Simulation summary

Q: What does r2SCAN+rVV10 give for MnGe₂I₆ (P3̄1m)?
A: The formation energy is -0.48 eV per atom.

Task: estimate the HSE06 result for barium trimolybdate (P2₁/c).
Answer: formation energy -2.16 eV per atom

Task: estimate the r2SCAN+rVV10 result for Suzuki-type Li₆MgBr₈ (Fm3̄m).
Answer: formation energy -1.73 eV per atom

In experiments on Ca3V2O8 (R3c), the formation enthalpy is -3777.9 kJ/mol (298 K).
Task: estimate the r2SCAN result for calcium orthovanadate (P1̄) (spin-unpolarized).
Answer: formation energy -3.09 eV per atom

Task: estimate the r2SCAN+rVV10 result for HgGaSbTe (P222₁).
Answer: formation energy -0.15 eV per atom

Experiment gives Zr2Ni (I4/mcm) a formation enthalpy of -112 kJ/mol (powder, calorimetry).
Task: estimate the r2SCAN result for C16 Zr₂Ni (I4/mcm).
Answer: formation energy -0.30 eV per atom

Task: estimate the r2SCAN result for Ag₂HgSnTeSe₃ (Cm).
Answer: formation energy -0.26 eV per atom

Task: estimate the r2SCANh result for ordered Hg₀.₁₂₅Cd₀.₈₇₅SiAs₀.₅P₁.₅ (P1).
Answer: formation energy -0.26 eV per atom

Q: What does r2SCAN+rVV10 give for CdBeTe₂ (I4̄2d)?
A: The formation energy is -0.47 eV per atom.

Task: estimate the r2SCAN result for Sc₅ZrN₄ (C2/m).
Answer: formation energy -1.71 eV per atom

Task: estimate the LDA result for FeAg24Sn7 (Imm2).
Answer: formation energy 0.02 eV per atom

In the lab, PbO (P4/nmm) shows a formation enthalpy of -219 kJ/mol (litharge (red), 298.15 K).
Task: estimate the r2SCAN+U result for lead monoxide (P4/nmm).
Answer: formation energy -1.32 eV per atom

Task: estimate the r2SCAN+rVV10 result for Sb₂Te₂S (R3̄m).
Answer: formation energy -0.19 eV per atom

Q: What does PBEsol give for MgCuAs (Pnma)?
A: The formation energy is -0.37 eV per atom.

Q: What does r2SCAN+rVV10 give for SmAuSb₂ (P4/nmm)?
A: The formation energy is -0.79 eV per atom.

Q: What does r2SCAN give for Nb₂Se (C2/m)?
A: The formation energy is -0.62 eV per atom.

Measurements on SrHfO3 (Pnma) find a formation enthalpy of -1784 kJ/mol (298 K, Kubaschewski's thermochemical tables).
Q: What does r2SCAN+rVV10 give for SrHfO3 (Pnma)?
A: The formation energy is -3.71 eV per atom.

Q: What does r2SCAN give for Ba₄Nb₂O₉ (P6̄)?
A: The formation energy is -3.14 eV per atom.

Q: What does HSE06 give for ordered Bi₂In₀.₇₅Ga₀.₂₅NbO₇ (P2/m)?
A: The formation energy is -1.75 eV per atom.

Task: estimate the r2SCAN+D4 result for Li₂TeCl₆ (P3̄1m).
Answer: formation energy -1.36 eV per atom

In the lab, VN (Fm-3m) shows a formation enthalpy of -220 kJ/mol.
Q: What does PBEsol give for WC-type vanadium mononitride (P6̄m2)?
A: The formation energy is -1.38 eV per atom.

Q: What does r2SCAN give for Mn₃Fe₃Ga₂ (P4̄m2)?
A: The formation energy is -0.10 eV per atom.

Q: What does r2SCAN give for LaRhZn (Pnma)?
A: The formation energy is -0.70 eV per atom.

Task: estimate the r2SCAN+U+rVV10 result for pseudobrookite-type cobalt dititanate.
Answer: formation energy -2.80 eV per atom

Task: estimate the r2SCAN+rVV10 result for BaMgCdSe3 (Cmcm).
Answer: formation energy -1.47 eV per atom

Task: estimate the HSE06 result for gallium monoxide (Imm2).
Answer: formation energy -1.65 eV per atom

Q: What does B3LYP give for Zn₁₅Be₁₆SnSe₃₂ (I4̄)?
A: The formation energy is -0.91 eV per atom.

Task: estimate the r2SCAN+U result for orthorhombic gadolinium chromite.
Answer: formation energy -3.17 eV per atom

Task: estimate the HSE06 result for Sr₂Sc₂O₅ (Cmce).
Answer: formation energy -3.11 eV per atom

Q: What does HSE06 give for CuGeAsSe (Pmn2₁)?
A: The formation energy is -0.24 eV per atom.

Task: estimate the r2SCAN result for HgIn2GeN4 (I-42m).
Answer: formation energy 0.08 eV per atom

Task: estimate the HSE06 result for Zn₂FeSbO₆ (R3).
Answer: formation energy -1.53 eV per atom